{"compound": "AlIn2As2Sb", "space_group": "I-4m2", "method": "PET-MAD-S 1.6 (machine-learned potential)", "ΔH_f [eV atom⁻¹]": -0.36}
{"compound": "GaBAs2", "space_group": "P-4m2", "system": "uniaxial strain ∥ [110]: -1.2%", "method": "PBEsol", "shear modulus (VRH average) [GPa]": 67.38, "Hill Young's modulus E_H [GPa]": 164.6, "E(ε) − E(0) [meV per atom]": 1.067, "uniaxial stress (+ tensile, − compressive) [GPa]": -1.410, "polycrystalline Poisson's ratio ν (Hill average)": 0.222}
{"compound": "YKO2", "space_group": "R-3m", "method": "PBEsol", "softest optical mode frequency at q = 0 (negative if unstable) [cm⁻¹]": 106.6, "direction-averaged lattice contribution to the thermal conductivity at 300 K [W/(m K)]": 8.335, "κ_L perpendicular to c at 300 K [W/(m K)]": 10.39, "c-axis phonon thermal conductivity κ_ph at T = 300 K [W/(m K)]": 4.227, "κ_l,avg (300 K, no isotope scattering) [W/(m K)]": 8.399}
{"compound": "2H-silicon carbide", "space_group": "P6_3mc", "system": "-0.5% equibiaxial strain in (10-10)", "measured": "unstrained SiC (3-layer polytype, F-43m): Debye temperature = 1110 K (calorimetric, T→0 limit from published cryogenic heat capacities); unstrained SiC (phase not stated): longitudinal speed of sound = 11.94 km/s (ceramic, sintered, 3.16 g/cm3), transverse speed of sound = 7.57 km/s (typical polycrystalline ceramic, density 3.16 g/cm3)", "method": "PBEsol", "polycrystalline longitudinal elastic wave velocity v_l [km s⁻¹]": 12.13, "transverse wave speed c_T in a polycrystalline solid [km s⁻¹]": 7.579, "Debye temperature Θ_D from the average sound velocity [K]": 1144}
{"compound": "zinc-blende indium phosphide", "space_group": "F-43m", "system": "uniaxial strain ∥ [110]: -1.2%", "measured": "unstrained InP (F-43m): volume = 25.27 Å³/atom (diffraction)", "method": "Vashishta (force field)", "cell volume per atom [Å^3/atom]": 25.1}
{"compound": "CsCl-type AgY", "measured": "volume = 23.52 Å³/atom (diffraction)", "method": "BLYP", "cell volume per atom [Å^3/atom]": 24.8}
{"compound": "WC-type niobium nitride", "system": "P = 4.5 GPa", "measured": "NbN (phase not stated) at ambient pressure: resistivity = 60 μΩ cm (300 K, prepared by powder nitridation)", "method": "PBEsol", "remark": "doubtful", "resistivity ρ at 300 K [uOhm cm]": 28.8}
{"compound": "TiZrN2", "space_group": "P-6m2", "method": "MACE-MPA-0 (machine-learned potential)", "remark": "without LO-TO splitting", "maximum zone-center phonon frequency (no LO-TO splitting) [cm⁻¹]": 594}